Computed values

According to PBE0, CaClI (space group C2/m, No. 12) (at 0.5 GPa) has a calculated energy band gap of 6.24 eV.
At the SOGGA level, GaAlP2 (space group R-3m) (+2% biaxial strain in the (0001) plane) shows a lowest Γ-point phonon frequency excluding acoustic modes (imaginary reported as negative) of 55.05 cm^-1.
According to GGA-PBEsol, Fe3Al2Sn (space group P-3m1) has a lowest Γ-point phonon frequency excluding acoustic modes (imaginary reported as negative) of 158.4 cm^-1.
At the HSE06 hybrid DFT level, BaRhSi3 (space group I4mm, No. 107) (remark: without LO-TO splitting) shows a highest optical phonon frequency at Γ of 322 cm^-1.
According to r2SCAN meta-GGA, AsFMgO4Sr (space group C2/c, No. 15) has a lowest Γ-point phonon frequency excluding acoustic modes (imaginary reported as negative) of 54.91 cm^-1, a direction-averaged optical dielectric constant of 2.784 and a n_∞ (orientational average) of 1.669.
At the PET-OMat-S (machine-learned potential) level, stannite Cu2ZnGeSe4 (space group I-42m) shows a highest Γ-point phonon frequency of the simulation cell of 258.8 cm^-1.
At the PET-OMAD-S (machine-learned potential) level, MgRh4Sc (space group F-43m, No. 216) shows a Hill shear modulus of 81.98 GPa, a Young's modulus E in the Hill approximation of 214.0 GPa, an elastic modulus C11 of 263.0 GPa, an elastic modulus C12 of 143.2 GPa, an elastic modulus C44 of 101.2 GPa and a ν_H of 0.305.
According to GGA-PBEsol, CaGeO5Zr (space group C2/c, No. 15) ((001) plane strained biaxially by -1.6%) (remark: without LO-TO splitting) has a highest optical phonon frequency at Γ of 848 cm^-1.
At the GGA-PBEsol level, sodium thiophosphate (Na3PS4) (space group Pmn21, No. 31) (in the unit cell of Ag3PS4) shows a lowest Γ-point phonon frequency excluding acoustic modes (imaginary reported as negative) of 41.13 cm^-1.
According to r2SCAN meta-GGA, B2CuHf2 (space group Cmmm, No. 65) has an average DOS within approximately ±0.2 eV of the Fermi level of 0.353 states/eV per atom, a direction-averaged Drude plasma frequency of 4.576 eV and a ⟨ρλ⟩ (orientational average) of 13.25 10⁻¹⁶ Ω m².
At the HSE06 hybrid DFT level, AgGaMg2O4 (space group I-42m, No. 121) ([001]–[100] shear strain: +2.25%) shows a calculated energy band gap of 2.44 eV.
At the r2SCAN meta-GGA level, Br4Cs2I2SrZn (space group I4/mmm, No. 139) shows a calculated direct gap E_g,dir of 3.016 eV.
According to GGA-PBEsol, Al2As2GaP (space group I-4m2, No. 119) (remark: without LO-TO splitting) has a highest optical phonon frequency at Γ of 415 cm^-1.
At the HSE06+D3(BJ) level, At3BrN4Ti4 (space group Fmm2, No. 42) shows a formation enthalpy of -1.40 eV atom⁻¹.
At the rSCAN level, LiTe2Y (space group P-3m1, No. 164) shows a cell volume per atom of 28.9 Å3/atom.
At the HSE06 hybrid DFT level, ordered MgSi0.5Ge0.5P2 (space group I-4, No. 82) shows a cell volume per atom of 21.3 Å3/atom.
At the TASK level, F6K2PbZn (space group Fm-3m, No. 225) shows a hole effective mass (harmonic mean over directions) of 0.852 m₀.
According to ωB97X, potassium tantalate (KTaO3) (space group Pm-3m, No. 221) (ε_[110] = +1.5%, uniaxial) has a calculated direct gap E_g,dir of 8.991 eV. In experiments on unstrained KTaO3 (Pm-3m), the smallest direct gap is 4.35 eV (single crystal, spectroscopic ellipsometry).
At the PBEsol+D3 level, sodium hydrosulfide (NaHS) (space group I4/m, No. 87) ((001) plane strained biaxially by +2.4%) shows a strain energy of 2.787 meV atom⁻¹ and a mean in-plane stress σ_∥ (positive = tensile) of 1.338 GPa.
At the GGA-PBEsol level, BIn4P5 (space group R3m, No. 160) shows a lowest Γ-point phonon frequency excluding acoustic modes (imaginary reported as negative) of 38.83 cm^-1.
At the r2SCAN+SOC level, Ru3Sc2Sn (space group Cmmm, No. 65) shows an average DOS within approximately ±0.2 eV of the Fermi level of 0.651 states/eV per atom.
According to rVV10, NbTiSSe3 (space group P3m1) has a bulk elastic modulus of 45 GPa.
According to r2SCAN meta-GGA, Ta2Si (space group P-3m1) (-3% biaxial strain in the (10-10) plane, other dimensions held) has a lowest Γ-point phonon frequency excluding acoustic modes (imaginary reported as negative) of 131.1 cm^-1.
According to HSE06 hybrid DFT, Y3Pd2Cu (space group P4/mmm) has a formation enthalpy of -0.77 eV atom⁻¹.